Computed values

BaAl$_2$B$_2$O$_7$ in R32, +3% biaxial strain in (0001), no Poisson relaxation; HSE06@PBE; theoretical band gap: 6.23 eV [lab value: unstrained BaAl2B2O7 (R32): optical gap 6.19 eV]
VW2NbS8 in P3m1; vdW-DF2; theoretical band gap: 0.00 eV
BiGaAl$_2$Sb$_4$ in P$\bar{4}$m2; RPBE (remark: doubtful: the gap is so narrow that the bands may be crossed or inverted); theoretical band gap: 0.14 eV
rocksalt strontium monoselenide, uniaxially strained by +1.2% along [001]; PBE+D3(BJ); theoretical band gap: 2.18 eV [lab value: unstrained SrSe (Fm-3m): band gap 3.81 eV (single crystal, optical spectra)]
MnTa in Pmmn; PBE (remark: not the ground state); theoretical band gap: 0.00 eV
Y$_2$Co$_2$AlAs in P4mm; PBEsol; theoretical band gap: 0.00 eV
Mo$_2$IrCo in P3m1; PBEsol; theoretical band gap: 0.00 eV
WMoS$_4$ in P$\bar{3}$m1, -3% (0001) biaxial strain; PBE0@PBE; theoretical band gap: 2.02 eV [lab value: unstrained WMoS4 (alloy, P63/mmc): band gap 1.4 eV (photoluminescence at ambient conditions)]